Calculated properties

## Ga3PAsSb in Imm2, neutral P-on-Sb antisite, 30-atom cell
PBE0@PBE results
computed widest gap near the Fermi level: 1.716 eV
computed gap between filled and empty levels: 1.716 eV

## skippenite (Bi2Se2Te)
LDA results
computed widest gap near the Fermi level: 0.477 eV
computed gap between filled and empty levels: 0.477 eV
measured: Bi2Se2Te (alloy, R-3m): band gap = 0.25 eV (ARPES at 10-80 K)

## Al8Se7S in Cm
PBE+D3 results
computed widest gap near the Fermi level: 1.201 eV
computed gap between filled and empty levels: 1.201 eV

## alpha-LiAlO2, neutral fluorine at an interstitial site (F_i), 28-site supercell
HSE06@PBE results
computed widest gap near the Fermi level: 5.069 eV
computed gap between filled and empty levels: 3.338 eV
net spin moment of the cell: 1 μB
largest spin moment on one atom: 0.320 μB

## ordered Si0.5Ge0.5 in Imm2, germanium-site tin (Sn_Ge), 1 out of 16
HSE06 results
computed widest gap near the Fermi level: 0.496 eV
computed gap between filled and empty levels: 0.496 eV
measured: Si0.5Ge0.5 (alloy, amorphous): optical gap = 1.43 eV (film, hydrogenated a-Si,Ge:H, about 50 at.% Ge, magnetron sputtered, Tauc plot)

## zinc-blende SnC, neutral tin vacancy (V_Sn), 32-site supercell
PBE results
remark: doubtful: the moment doesn't fit the electron count, so bands are partly filled on this k-mesh
computed widest gap near the Fermi level: 0.318 eV
computed gap between filled and empty levels: 0.000 eV

## rock-salt ZnO in Fm-3m
PBEsol results
computed widest gap near the Fermi level: 0.873 eV
computed gap between filled and empty levels: 0.873 eV
measured: ZnO (wurtzite, P63mc): band gap = 3.2 eV

## NiCO3 in R-3c, Au substituting for Ni, 1 in 8
r²SCAN results
computed widest gap near the Fermi level: 1.578 eV
computed gap between filled and empty levels: 0.000 eV

## tetragonal scheelite BiVO4 in I4_1/a, oxygen-site chlorine (Cl_O), 12.5% Cl doping
r²SCAN results
remark: doubtful
computed widest gap near the Fermi level: 1.721 eV
computed gap between filled and empty levels: 1.104 eV

## ordered Hf0.25Zr0.25Ti0.5O2 in I-4, neutral titanium vacancy (V_Ti) (site 1 of 2), 24-site supercell
PBE results
computed widest gap near the Fermi level: 2.503 eV
computed gap between filled and empty levels: 0.185 eV

## ordered Ge0.25Si0.75 in P3m1
PBE0 results
computed widest gap near the Fermi level: 1.451 eV
computed gap between filled and empty levels: 1.451 eV

## InGa5P6 in P3m1, gallium-site zinc (Zn_Ga) (site 1 of 5), 20% Zn doping
r²SCAN results
computed widest gap near the Fermi level: 0.964 eV
computed gap between filled and empty levels: 0.000 eV

## Al6As3SbP2 in Cm, neutral antimony-on-aluminum antisite defect (Sb_Al) (site 2 of 4), 36-site supercell
HSE06 results
computed widest gap near the Fermi level: 0.596 eV
computed gap between filled and empty levels: 0.571 eV

## galena (PbS) in Fm-3m
optB88-vdW results
computed widest gap near the Fermi level: 0.513 eV
computed gap between filled and empty levels: 0.513 eV
measured: band gap = 0.4 eV (298 K)

## ordered Ge1.5Si1.5N4 in C2, silicon-site gallium (Ga_Si) (site 1 of 2), 1 out of 6
LDA results
computed widest gap near the Fermi level: 2.673 eV
computed gap between filled and empty levels: 0.000 eV

## ordered Ga1.5Al0.5O3 in Cm, oxygen-site sulfur (S_O) (site 2 of 6), 1 out of 18
PBE+D3 results
computed widest gap near the Fermi level: 1.466 eV
computed gap between filled and empty levels: 1.466 eV
measured: Ga1.5Al0.5O3 (alloy, monoclinic beta, C2/m): band gap = 5.15 eV (film, XPS energy loss onset)

## ordered Sn0.2Si0.8C in R3m
GFN1-xTB (tight binding) results
computed widest gap near the Fermi level: 1.827 eV
computed gap between filled and empty levels: 1.827 eV

## ordered AlSe0.5S0.5 in R3m, neutral aluminum-on-sulfur antisite defect (Al_S), 28-site supercell
PBE+D3(BJ) results
computed widest gap near the Fermi level: 0.556 eV
computed gap between filled and empty levels: 0.000 eV

## Sn2SSe in Pmn21, neutral Se vacancy, 32-atom cell
HSEsol results
computed widest gap near the Fermi level: 0.697 eV
computed gap between filled and empty levels: 0.697 eV

## Zr2HfSiO8 in Cmm2
PBE results
computed widest gap near the Fermi level: 2.574 eV
computed gap between filled and empty levels: 2.574 eV

## ordered Sn1.5Si1.5N4 in Pm, neutral silicon-on-tin antisite defect (Si_Sn) (site 2 of 3), 28-site supercell
rev-vdW-DF2 results
computed widest gap near the Fermi level: 1.496 eV
computed gap between filled and empty levels: 1.496 eV

## Al3P2As in P3m1
LAK results
computed widest gap near the Fermi level: 2.184 eV
computed gap between filled and empty levels: 2.184 eV

## RbMgBO3 in P6_3/mmc, neutral magnesium vacancy (V_Mg), 36-site supercell
r²SCAN results
computed widest gap near the Fermi level: 5.010 eV
computed gap between filled and empty levels: 0.000 eV

## Ge9Si5 in Cm, silicon-site indium (In_Si) (site 2 of 5), 1 out of 15
r²SCAN results
remark: doubtful
computed widest gap near the Fermi level: 0.403 eV

## Cd2P2O7 in C2/m, neutral oxygen vacancy (V_O) (site 1 of 3), 33-site supercell
rSCAN results
computed widest gap near the Fermi level: 2.808 eV
computed gap between filled and empty levels: 2.808 eV

## alpha-Li3N, lithium-site lead (Pb_Li) (6-fold site), 1 out of 24
LDA (VWN) results
computed widest gap near the Fermi level: 0.726 eV
computed gap between filled and empty levels: 0.000 eV
measured: undoped Li3N (P6/mmm): band gap = 2.2 eV (300 K)

## ordered In0.75Ga0.25Se0.75S0.25 in P3m1, gallium-site silicon (Si_Ga), 1 out of 4
HSE06 results
remark: doubtful
computed widest gap near the Fermi level: 0.786 eV
net spin moment of the cell: 0.500 μB
largest spin moment on one atom: 0.035 μB

## K2SnO3 in Pnma, neutral potassium vacancy (V_K), 24-site supercell
r²SCAN results
computed widest gap near the Fermi level: 2.792 eV
computed gap between filled and empty levels: 0.000 eV

## wurtzite CdSe in P63mc
rSCAN results
computed widest gap near the Fermi level: 1.055 eV
computed gap between filled and empty levels: 1.055 eV
measured: band gap = 1.7 eV (bulk)

## ordered W0.5Mo0.5Te2 in P-3m1
r²SCAN results
computed widest gap near the Fermi level: 0.822 eV
computed gap between filled and empty levels: 0.822 eV

## ordered In0.25Ga0.625Al0.125Se in P3m1
HSEsol results
computed widest gap near the Fermi level: 1.424 eV
computed gap between filled and empty levels: 1.424 eV

## HfZrSi2O8 in I-4m2, Ga substituting for Si (site 2 of 2), 1 in 6
LDA results
computed widest gap near the Fermi level: 4.615 eV
computed gap between filled and empty levels: 0.000 eV